Calculated properties

When cubic MoSI (F-43m) is calculated with r2SCAN, the average volume per atom is 24 Å³/atom.
When orthorhombic AgScSe2 (P212121) is calculated with r²SCAN+rVV10, the average volume per atom is 22 Å³/atom.
We ran r2SCAN on rhombohedral UTa4N5 (R-3m) and found that its average volume per atom is 11 Å³/atom.
We ran PBE on MgIn2Br4 (Fd-3m) and found that its average volume per atom is 38 Å³/atom.
When tetragonal SrMn2Sb2 (I41md) is calculated with HSE06, the average volume per atom is 29 Å³/atom.
When rhombohedral LaIrF6 (R-3m) is calculated with r2SCAN, the average volume per atom is 13 Å³/atom.
We ran PBE on tetragonal magnesium metavanadate (I4/mmm) and found that its average volume per atom is 28 Å³/atom. In experiments on MgV2O6 (C2/m), the volume is 11.28 Å³/atom (diffraction).
When orthorhombic Ba2CaF6 (Immm) is calculated with r2SCAN, the average volume per atom is 18 Å³/atom.
When LiLa2Pt3 (R-3m) is calculated with PBE, the average volume per atom is 20 Å³/atom.
When tetragonal manganese(II) orthosilicate (I-4) is calculated with r2SCAN, the average volume per atom is 13 Å³/atom. In experiments on Mn2SiO4 (Pnma), the volume is 11.61 Å³/atom (diffraction).
When monoclinic CsBiCl6 (C2/c) is calculated with PBE, the average volume per atom is 35 Å³/atom.
We ran r2SCAN on triclinic scandium orthotantalate (P-1) (no spin) and found that its average volume per atom is 11 Å³/atom.